Calculated properties

## SrRhO6Br [P312]
MACE-MPA-0+D3(BJ) (machine-learned potential) results
atomic volume: 14.2 Å³ per atom

## CaSnS3 [Cmcm]
DFT-PBEsol results
atomic volume: 21.1 Å³ per atom

## tetragonal Nb2MoRu4Ag [P4/mmm]
AM05 results
atomic volume: 15.0 Å³ per atom

## monoclinic Ba2AcLaO4I2 [Pm], Amm2 configuration, 71% heteroatomic pairs
MACE-MPA-0 (machine-learned potential) results
atomic volume: 27.8 Å³ per atom

## Mg5NiIn [P4/mmm]
DFT-r2SCAN results
atomic volume: 20.3 Å³ per atom

## trigonal TaWSSe3 [P-3m1], at 8 gigapascals
DFT (LDA) results
atomic volume: 17.7 Å³ per atom

## Mo4GaTe4Se4 [F-43m]
PET-OMat-S (machine-learned potential) results
atomic volume: 23.8 Å³ per atom
expt.: volume = 23.03 Å³/atom (diffraction)

## monoclinic GaBr2 [Cm]
DFT (LDA) results
atomic volume: 29.5 Å³ per atom

## Y3Sc3RhPbSi [P-6]
DFT-r2SCAN results
atomic volume: 24.0 Å³ per atom

## NpGe3 [P4/mmm]
PET-OMat-S (machine-learned potential) results
atomic volume: 18.7 Å³ per atom

## hexagonal MgCdZnSe3 [P6_3mc]
DFT-HSE06 results
atomic volume: 26.1 Å³ per atom

## C18H16N2O4 [P-1], -3% biaxial strain in the (100) plane
HSE06+D3 results
atomic volume: 9.3 Å³ per atom
expt.: unstrained C18H16N2O4 (P-1): volume = 9.92 Å³/atom (293 K, diffraction)